Calculated properties

SiSn (Fm-3m) was studied in DFT (PBEsol), where its atomic volume equals 21.7 Å3/atom.

Within DFT (PBEsol), AgCuAl2 (P-6m2) (-1.5% biaxial strain in the (0001) plane) is found to have a unit cell dimension a of 2.807 angstrom, a cell length c of 8.463 angstrom, a density of 6.481 g cm⁻³, a mean nearest-neighbour distance of 2.609 angstrom, a shortest Ag–neighbor distance in the first coordination shell of 2.781 angstrom and a largest Ag–ligand distance in the first coordination shell of 2.807 angstrom.

MoSi8W3 (C2/m) was studied in PET-OMat-S (machine-learned potential), where its atomic volume equals 13.7 Å3/atom.

MoN6W5 (P3m1) was studied in PET-OMAD-S (machine-learned potential), where its GH equals 87.30 GPa, its isotropic Young's modulus in the Voigt–Reuss–Hill (VRH) scheme equals 238.3 GPa, its single-crystal elastic constant C11 equals 356.2 GPa, its single-crystal elastic constant C12 equals 204.3 GPa, its single-crystal elastic constant C13 equals 249.5 GPa and its single-crystal elastic constant C33 equals 658.8 GPa.

Within MACE-MPA-0 (machine-learned potential), cubic boron arsenide (F-43m) (at 4 GPa) is found to have an atomic volume of 13.6 Å3/atom. Experiment gives BAs (F-43m) at ambient pressure a volume of 13.63 Å³/atom (diffraction).

CuIn (P4/mmm) was studied in PET-MAD-S 1.6 (machine-learned potential) (remark: without LO-TO splitting), where its maximum zone-center phonon frequency (no LO-TO splitting) equals 146 cm^-1.

Ba4HfO12Zr3 (P4/mmm) was studied in PBE0, where its theoretical VBM–CBM gap equals 5.49 eV.

Rb2LiInCl6 (P4/mmm) (on the lattice of Cs2LiInCl6) was studied in DFT (PBEsol), where its incompressibility equals 18 GPa.